InNbS4 (space group Cmmm), at 8 GPa by DFT-PBE → unit-cell parameter a 8.229 Å, lattice constant b 8.517 Å, c lattice constant 3.568 Å, mass per unit volume 4.462 g cm⁻³, average distance from each atom to its closest neighbor 2.415 Å, shortest In–neighbor distance in the first coordination shell 2.481 Å
arsenopyrite (FeAsS), ε_biax = -1.5% in the (001) plane by DFT-PBEsol → unit-cell parameter a 5.570 Å, lattice constant b 5.503 Å, c lattice constant 5.692 Å, mass per unit volume 6.669 g cm⁻³, average distance from each atom to its closest neighbor 2.197 Å, shortest As–neighbor distance in the first coordination shell 2.312 Å [lab value: FeAsS (P21/c): a = 5.761, b = 5.684, c = 5.767 Å (single crystal, 298 K, single-crystal X-ray diffraction, on the paper's own axes); unstrained FeAsS (arsenopyrite, P21/c): density 6.162 g/cm³ (X-ray density)]
AgCuAl (space group P3m1), uniaxial strain ∥ [0001]: -1.2% by DFT-PBEsol → unit-cell parameter a 2.820 Å, c lattice constant 6.331 Å, mass per unit volume 7.553 g cm⁻³, average distance from each atom to its closest neighbor 2.590 Å, shortest Al–neighbor distance in the first coordination shell 2.530 Å, maximum first-shell bond length around aluminum 2.820 Å
Na3LiNi4F12 (space group Pm) by PBE+U → unit-cell parameter a 5.342 Å, lattice constant b 7.727 Å, c lattice constant 5.537 Å, lattice parameter β (conventional cell) 90.10 degrees